DFT results

Within HSE06, Al2Ga2Sb3As (P3m1) (remark: doubtful: it includes the strain energy of another functional's geometry) is found to have a formation energy of -0.3 eV/atom.

Within r²SCAN, AlCdCuO3 (Cm) is found to have a density of states within about 0.2 eV of the Fermi level of 0.286 states/eV per atom.

AgPd2PtMg4 (R-3m) was studied in PET-OMat-S (machine-learned potential), where its formation energy equals -0.6 eV/atom.

Within r²SCAN, chalcopyrite silver selenogallate is found to have a volume of 25 Å³/atom. In experiments on it, the volume is 24.42 Å³/atom (diffraction).

SrHgS2O8 (R-3) was studied in r²SCAN, where its calculated smallest direct gap equals 3.789 eV.

PtSn2TaSe8 (P3m1) was studied in rev-vdW-DF2, where its calculated band gap equals 0.0 eV.

Co6Ta7 (R-3m) (ε_biax = +1% in the (0001) plane, all other strains zero) was studied in PBEsol, where its calculated band gap equals 0.0 eV.

Within PBEsol, ZrOsCoGa (F-43m) is found to have a volume of 15 Å³/atom.

Within PBEsol, Zr2CoN2 (I4/mmm) is found to have a density of states within about 0.2 eV of the Fermi level of 0.385 states/eV per atom.

Within r²SCAN, In2Sc3N5 (Immm) (ε_biax = +3% in the (100) plane, all other strains zero) (remark: doubtful) is found to have a mean electronic relative permittivity of 9.042 and a long-wavelength refractive index (mean over directions) of 3.007.

Within MACE-MPA-0 (machine-learned potential), Sn2Ni2TaY (R3m) is found to have a shear modulus (Hill average) of 54.44 GPa, a Young's modulus (Hill average) of 141.0 GPa, an elastic constant C11 of 192.0 GPa, an elastic constant C12 of 81.30 GPa, an elastic constant C13 of 78.75 GPa and an elastic constant C33 of 170.2 GPa.

A 2D slab of diarsenic triselenide (As2Se3) (biaxially strained in plane by +1.2%) was studied in PBEsol, where its lowest optical phonon at the zone centre (negative if imaginary) equals 49.05 cm⁻¹.

Sn2Ge3Se5 (Immm) (biaxially strained by -3% in the (001) plane) was studied in PET-MAD-S 1.6 (machine-learned potential), where its volume equals 24 Å³/atom.

SnPb2SiP4 (I-4) was studied in HSE06, where its electron effective mass equals 0.29 m_e.

Within mBJ, magnesium carbodiimide (MgCN2) (R-3m) is found to have an electron effective mass of 1.00 m_e.

PbCdLi2O4 (Imma) (Imma ordered phase, 46% dissimilar pairs) was studied in r²SCAN0 (remark: doubtful: it includes the strain energy of another functional's geometry), where its energy relative to the P2/m order equals 10.61 meV/atom.